Simulation summary

Nb$_{2}$MoRu (Fm$\bar{3}$m) / r2SCAN meta-GGA / volume 16.2 Å³ per atom
MgAuF5 (P-1) / r2SCAN meta-GGA / volume 13.6 Å³ per atom
Mn2Fe3Al3 (Cm), no spin / r2SCAN meta-GGA / volume 11.6 Å³ per atom
1T-PtS$_{2}$ / optB88-vdW / volume 19.0 Å³ per atom; vs experimental value: volume = 18.26 Å³/atom (diffraction)